Computed values

DFT-PBEsol gives Ag2Cu3Se4 (P-43m) (under biaxial strain of -0.8% in the (001) plane) a V/N of 21.0 Å³/atom.

As measured, TiO2 (P42/mnm) has a volume of 10.39 Å³/atom (diffraction). DFT-r2SCAN predicts that TiO2 (P6222) has a V/N of 19.8 Å³/atom.

PET-MAD-S 1.6 (machine-learned potential) predicts that ordered Hf0.5Zr0.5O2 (Cmmm) has a V/N of 12.7 Å³/atom.

Measurements on unstrained MnHg (Pm-3m) find a volume of 18.21 Å³/atom (diffraction). DFT-PBE predicts that CsCl-type MnHg (under biaxial strain of -1.5% in the (111) plane) has a V/N of 17.7 Å³/atom.